{"formula": "(100)-oriented orthorhombic SnSi3 surface", "sg": "No. 51", "case": "hydrogen-terminated film, 7.9 Å thick", "xc": "DFT (PBE)", "VBM depth below vacuum [eV]": 4.7}
{"formula": "(110)-oriented B1 strontium monoselenide surface", "case": "d_slab = 13.2 Å", "xc": "DFT (PBEsol)", "VBM depth below vacuum [eV]": 4.2}
{"formula": "(110)-oriented zinc-blende iron mononitride surface", "case": "d_slab = 5.9 Å", "xc": "RPBE", "remark": "doubtful", "VBM depth below vacuum [eV]": 4.9}
{"formula": "monoclinic WMoS3Se", "sg": "No. 8", "case": "2D sheet, 2-layer stack", "xc": "PBE+D3(BJ)", "remark": "doubtful", "VBM depth below vacuum [eV]": 5.6}
{"formula": "(111)-oriented vacancy-ordered double perovskite cesium hexachlorotellurate surface", "sg": "No. 225", "case": "d_slab = 6.0 Å", "xc": "DFT (r2SCAN)", "VBM depth below vacuum [eV]": 6.2}
{"formula": "ZrS2", "sg": "P-3m1", "case": "sheet, 3 layers", "xc": "DFT (r2SCAN)", "VBM depth below vacuum [eV]": 6.7, "observed": "ZrS2 (P-3m1): ionisation energy = 6.9 eV (single crystal, (001) face, photoemission threshold)"}
{"formula": "(010)-oriented orthorhombic Pb2TiSnO6 surface", "sg": "No. 38", "case": "d_slab = 8.0 Å", "xc": "DFT (LDA)", "VBM depth below vacuum [eV]": 5.7}
{"formula": "baddeleyite-type TiO2", "sg": "P21/c", "case": "(010) surface, 4.9 Å film", "xc": "RPBE", "VBM depth below vacuum [eV]": 6.3, "observed": "TiO2 (phase not stated): ionisation energy = 7.3 eV"}
{"formula": "1T-PtSe2", "sg": "P-3m1", "case": "sheet, 3 layers", "xc": "optB88-vdW", "VBM depth below vacuum [eV]": 5.1}
{"formula": "monoclinic Ge2SSe", "sg": "No. 11", "case": "2D sheet, 3-layer stack", "xc": "DFT (PBEsol)", "VBM depth below vacuum [eV]": 4.7, "observed": "Ge2SSe (alloy, Pnma): ionisation energy = 5.6 eV (XPS)"}
{"formula": "YScN2", "sg": "C2/m", "case": "(010) surface, 8.3 Å film", "xc": "DFT (PBE)", "VBM depth below vacuum [eV]": 3.0}
{"formula": "(010)-oriented monoclinic CsInTe3 surface", "sg": "No. 14", "case": "d_slab = 19.9 Å", "xc": "rSCAN", "VBM depth below vacuum [eV]": 4.5}